First-principles data

In experiments on LaH2 (Fm-3m), the density is 5.14 g/cm³ (fcc) and a = 5.66 Å (fcc, approximate value, X-ray diffraction). fluorite-type LaH₂ [Fm3̄m, #225] was studied in GGA-PBEsol, where its theoretical density equals 5.344 g/cm³, its average nearest-neighbor distance equals 2.423 Å, its lattice parameter a equals 5.595 Å and its average distance from the La site to its 8 nearest neighbors equals 2.423 Å.

In experiments on Ni3Sn2S2 (R-3m), the density is 6.97 g/cm³ (rhombohedral, calculated from X-ray cell) and a = 5.465, c = 13.196 Å (powder X-ray diffraction). shandite-type Ni₃Sn₂S₂ [R3̄m, #166] was studied in GGA-PBEsol, where its theoretical density equals 7.168 g/cm³, its average nearest-neighbor distance equals 2.315 Å, its lattice parameter a equals 5.425 Å, its cell length c equals 13.02 Å and its average distance from the Ni site to its 2 nearest neighbors equals 2.163 Å.

Within GGA-PBEsol, tetragonal GaBP₂ [P4̄m2, #115] is found to have a theoretical density of 3.823 g/cm³, an average nearest-neighbor distance of 2.103 Å, a lattice parameter a of 3.473 Å, a cell length c of 5.130 Å and an average distance from the P site to its 4 nearest neighbors of 2.165 Å.

Within GGA-PBEsol, trigonal TaTi₂C₃ [P3̄m1, #164] is found to have a theoretical density of 8.426 g/cm³, an average nearest-neighbor distance of 2.168 Å, a lattice parameter a of 3.079 Å, a cell length c of 7.506 Å and an average distance from the Ti site to its 6 nearest neighbors of 2.165 Å.